Calculated properties

Compound & Space group & Case & Functional & Result & measured \\
\hline
monoclinic Ca₂CuGa & P2₁/m & - & r²SCAN+rVV10 & magnetization M 0.00 μ_B/atom & - \\
rhombohedral HfSi₆Te₈ & R3̄ & - & r²SCAN+rVV10 & cell volume per atom 30.3 A^3/atom & - \\
hexagonal SrCuBi(101̄2) surface & P6₃/mmc & - & r²SCAN & WF 3.43 eV & - \\
hexagonal Hf₂GaN(202̄1) surface & P6₃/mmc & - & r²SCAN & surface energy γ 1.82 J m⁻² & - \\
hexagonal Ta₇Ru₆B₈(101̄0) surface & P6/m & - & r²SCAN+rVV10 & surface energy γ 3.66 J m⁻² & - \\
tetragonal La₂MoO₆ & I4̄2m & - & HSE06 & calculated direct gap E_g^dir 5.31 eV; calculated band gap with SOC 5.17 eV; mass per unit volume 5.26 g cm⁻³; signed distance to the hull of all other phases (positive above) 63 meV per atom & band gap = 3.65 eV (powder, absorption edge from reflection spectrum) \\
tetragonal NiGaSn & I4/mmm & V_Ni× defect, at the Ni-rich extreme & r²SCAN & E_form 1.03 eV & - \\
monoclinic (NS₂)₈(AsF₆)₇(PF₆) & C2/m & - & rev-vdW-DF2 & ΔE_f -1.49 eV per atom & - \\